Formula, Space group, System, measured, Theory, Remark, Result
SZn, F4̄3m, in the ZnSe lattice, "unstrained SZn (zincblende, F-43m): band gap = 3.85 eV (19 K, measured value quoted from literature)", GGA-PBEsol, -, theoretical smallest direct gap 1.447 eV
ZrRuPtSi2, I-4m2, -, -, GGA-PBEsol, -, resistivity at 300 K 20 μΩ cm
Rb, Im-3m, at 4.5 GPa, "Rb (Im-3m) at ambient pressure: plasma energy = 3.65 eV (from optical plasma edge, core polarisation neglected)", GGA-PBEsol, -, "density of states within about 0.2 eV of the Fermi level 0.929 states/eV per atom; mean Fermi velocity 5.674 10⁵ m/s; Drude plasma energy (mean over directions) 4.148 eV; resistivity times mean free path, ρλ (mean over directions) 17.16 10⁻¹⁶ Ω m²"
ordered Nb₀.₅Ta₀.₅Mo, Cmmm, -, -, PET-OMAD-S (machine-learned potential), -, bulk modulus 210 GPa
rock-salt TiC, Fm-3m, -, volume = 10.13 Å³/atom (diffraction), GGA-PBEsol, -, volume 10 Å³ per atom
NbRe₂, P3̄m1, -, -, r²SCAN, doubtful, mean Fermi velocity 6.451 10⁵ m/s
FeB-type SiTi, Pnma, -, -, PET-OMAD-S (machine-learned potential), -, volume 15 Å³ per atom
2H delafossite CuInO₂, -, -, CuInO2 (R-3m): volume = 13.60 Å³/atom (diffraction), r²SCAN, -, volume 14 Å³ per atom
Si2GeSn, P-4m2, -, -, DFT-LDA, -, volume 24 Å³ per atom
AgPd₂Sn, P6̄m2, -, -, vdW-DF-cx, -, density of states within about 0.2 eV of the Fermi level 0.362 states/eV per atom; mean Fermi velocity 6.653 10⁵ m/s
w-BN, P6₃mc, shear strain of +1.5% between the [112̄0] and [0001] directions, -, non-SCC DFTB (tight binding), -, hole mass (harmonic mean over directions) 0.800 m_e; energy relative to the unstrained cell 1.256 meV/atom; shear stress 4.211 GPa
Al₂AsInP₂, I4̄m2, "(001) biaxial strain, ε = -1.5%", -, GGA-PBEsol, -, lattice constant a 3.950 Å; lattice constant c 17.29 Å; density 3.763 g/cm³; mean distance to the nearest neighbour 2.410 Å; shortest distance from P to its first shell of neighbours 2.374 Å; longest distance from P to its first shell of neighbours 2.519 Å
AuIn2, Fm-3m, -, volume = 22.91 Å³/atom (diffraction), PET-OMAD-S (machine-learned potential), -, volume 23 Å³ per atom
MoPt2-type Pt₂V, -, -, -, GGA-PBEsol, without LO-TO splitting, highest zone-center phonon frequency 235 cm⁻¹
MgZnO2, P4/mmm, -, -, PET-MAD-S 1.6+D3(BJ) (machine-learned potential), -, energy of mixing from MgO and ZnO in the Fm-3m structure -4.372 meV/atom
Sc3AlN4, I4/mmm, -, -, optB88-vdW, -, hole mass (harmonic mean over directions) 0.333 m_e
alpha-Sn, Fd-3m, -2% biaxial strain in the (001) plane, -, r²SCAN, -, "density of states within about 0.2 eV of the Fermi level 0.029 states/eV per atom; energy relative to the unstrained cell 6.409 meV/atom; mean in-plane stress, positive in tension -1.488 GPa"
AlBN2, R3m, +1% uniaxial strain along [0001], -, GGA-PBEsol, -, theoretical band gap 2.9 eV
cubic CTa, -, "(001) biaxial strain, ε = +0.8%", -, PET-OMAD-S (machine-learned potential), -, "energy relative to the unstrained cell 3.097 meV/atom; mean in-plane stress, positive in tension 5.599 GPa"
ordered W₀.₅Mo₀.₅C, P6̄m2, -, -, r²SCAN, -, formation energy -0.2 eV per atom
Au2CuAl, I-4m2, -, -, GGA-PBEsol, -, "resistivity times mean free path, ρλ (in the basal plane) 10.74 10⁻¹⁶ Ω m²; resistivity times mean free path, ρλ (along c) 16.05 10⁻¹⁶ Ω m²; Poisson's ratio (Hill average) 0.411"
RhO2, P42/mnm, on the lattice of IrO2, -, GGA-PBEsol, -, theoretical band gap 0.0 eV
c-BP, -, P = 8 GPa, BP (F-43m) at ambient pressure: volume = 11.68 Å³/atom (diffraction), PBE+D4, -, volume 11 Å³ per atom
SiTa₂, I4/mcm, -, "a = 6.157 Å (tetragonal), density = 13.54 g/cm³ (tetragonal, theoretical density)", GGA-PBEsol, -, lattice constant a 6.137 Å; lattice constant c 5.039 Å; density 13.65 g/cm³; mean distance to the nearest neighbour 2.586 Å